First-principles data

formula & space group & system & functional & remark & result & expt. \\
\hline
cubic zirconium oxide & - & P = 9 GPa & PBE0 & - & calculated minimum vertical band gap 6.288 eV & ZrO2 (monoclinic, P21/c) at ambient pressure: smallest direct gap 5.3 eV (electron energy loss spectroscopy) \\
PbSn & F222 & +1% (100) biaxial strain & PET-MAD-S 1.6 (machine-learned potential) & - & mean atomic volume 30.6 Å3/atom & - \\
ZnGa$_2$S$_4$ (zinc gallium sulfide) & I-42m & - & HSE06@PBE & - & calculated minimum vertical band gap 3.117 eV & - \\
NbWSi4 & C2/m & -3% biaxial strain in the (001) plane & DFT (PBEsol) & - & mean atomic volume 13.4 Å3/atom & - \\
ClLiNNb & P-6m2 & +1.6% (0001) biaxial strain & optB86b-vdW & - & calculated VBM–CBM gap 0.00 eV & - \\
C$_4$GeSi$_5$ & Imm2 & -3% axial strain along [010] at fixed cross-section & DFT (r2SCAN) & - & mean NN distance 1.920 Å; shortest Si–X distance (X in the first shell) 1.870 Å; maximum first-shell Si–neighbour separation r$_{max}$ 1.924 Å & - \\
GeN$_8$Si$_2$Sn$_3$ & Pm & +1.5% (001) biaxial strain & PBE0@PBE & - & calculated VBM–CBM gap 3.07 eV & - \\
GeO$_2$Zn & P4mm & P = 1 GPa & mBJ & - & calculated VBM–CBM gap 2.26 eV & - \\
ferroelectric orthorhombic hafnium dioxide & - & +2.4% strain applied along the [100] axis & PET-OMat-S (machine-learned potential) & - & mean atomic volume 11.4 Å3/atom & unstrained HfO2 (P21/c): volume 11.53 Å³/atom (diffraction) \\
La$_4$O$_9$Y$_2$ & C2/m & -0.75% (100) biaxial strain & DFT (r2SCAN) & - & maximum first-shell La–neighbour separation r$_{max}$ 2.884 Å; lattice strain perpendicular to the (100) planes 0.863 % & - \\
InN$_2$Sc & P3m1 & +3.6% (0001) biaxial strain & DFT (PBE) & - & softest optical mode frequency at q = 0 (negative if unstable) 136.8 cm^-1 & - \\
SnO & P63mc & - & DFT (r2SCAN) & doubtful: it includes the strain energy of another functional's geometry & relative energy vs. the Cmce polymorph 411.6 meV per atom & - \\
AlGaIn2O6 & #146 & - & revPBE & - & electron effective mass m* 0.24 mₑ & - \\
aluminum orthophosphate tridymite & P6$_3$mc & -1.2% (0001) biaxial strain & PBE+D4 & - & hole effective mass m$_h$* harmonically averaged over directions 1.620 mₑ; E$_{strained}$ − E$_{unstrained}$ 3.216 meV per atom; mean in-plane stress (negative in compression) -2.422 GPa & - \\
W3Mo5N8 & P-6m2 & -1.5% biaxial strain in the (0001) plane & DFT (PBEsol) & - & mean atomic volume 9.7 Å3/atom & - \\
Ge$_2$NiZr & Pmn2$_1$ & +2% (010) biaxial strain & rSCAN & - & mean atomic volume 16.6 Å3/atom & - \\
CoSnH3 & Cmcm & +1.5% uniaxial strain along [001] & DFT-LDA & - & near-Fermi-level density of states (DOS, window half-width ≈ 0.2 eV) 0.334 states/eV per atom; E$_{strained}$ − E$_{unstrained}$ 0.638 meV per atom; uniaxial normal stress (compression negative) 1.443 GPa & - \\
Li$_3$VO$_4$ (trilithium vanadate) & Pmn2$_1$ & - & DFT (r2SCAN) & - & total magnetic moment per atom 0.00 μ_B/atom & - \\
Al$_3$C$_4$Zr$_2$ & P6$_3$/mmc & - & DFT (r2SCAN) & - & mean atomic volume 12.0 Å3/atom & - \\
GaLiMo$_2$O$_8$ & P-1 & -3.6% (010) biaxial strain & DFT (r2SCAN) & doubtful: two programs disagree under PBEsol & lattice constant b 7.254 Å; length of lattice vector c 7.020 Å; lattice strain perpendicular to the (010) planes 3.156 % & GaLiMo2O8 (P-1): a = 6.723, b = 7.098, c = 7.258 Å (single crystal, 293 K, single-crystal diffraction, on the paper's own axes) \\
C$_3$Si$_2$Sn & Cm & - & DFT (PBEsol) & - & E$_{form}$ 0.75 eV per atom & - \\
NbSe$_5$Ta & Pm & - & DFT (PBEsol) & - & first-shell ⟨d⟩ at the Se site 2.526 Å & - \\
InN$_4$Sc$_2$Y & Cccm & - & PET-OMAD-S (machine-learned potential) & - & E$_{form}$ -1.42 eV per atom & - \\
Ba$_2$FeNbO$_6$ (barium ferroniobate) & P4/mmm & P4/mmm atomic arrangement with 33% mixed pairs & hybrid DFT (HSE06) & not the ground state & total magnetic moment per atom 0.50 μ_B/atom & - \\
CdMnTe$_2$ & R3m & - & DFT (PBEsol) & not the ground state & mean atomic volume 32.4 Å3/atom & - \\
Br$_6$Cs$_3$La & Fm-3m & - & PET-OMAD-S (machine-learned potential) & without LO-TO splitting & highest phonon wavenumber at q = 0 (without LO–TO splitting) 160 cm^-1 & - \\
CrFe2 & Fmmm & -0.5% biaxial strain in the (001) plane & DFT (PBEsol) & - & mean atomic volume 10.8 Å3/atom & - \\
Y2Te2S & - & sheet, on the lattice of Bi2Te2S & DFT (PBE) & - & mean NN distance 2.976 Å; thickness t measured between outermost atomic centres 6.656 Å; ⟨d$_{NN}$⟩ (Y site, 6-fold coordination) 2.980 Å & - \\
Hf$_2$N$_6$TaZr$_3$ & P3m1 & -3% (0001) biaxial strain & SevenNet-l3i5 (machine-learned potential) & - & E$_{strained}$ − E$_{unstrained}$ 35.83 meV per atom; mean in-plane stress (negative in compression) -17.10 GPa & - \\
Cd$_2$PtZn & P4/mmm & -2.4% (001) biaxial strain & DFT (PBEsol) & - & lattice strain perpendicular to the (001) planes 2.921 % & - \\
Ge$_2$SeTe & R-3m & P = 1.5 GPa & PET-OMAD-S (machine-learned potential) & - & mean atomic volume 23.0 Å3/atom & - \\
hexagonal barium titanium trisulfide & P6$_3$/mmc & P = 4.5 GPa & DFT (PBE) & - & ΔV/V -8.226 % & - \\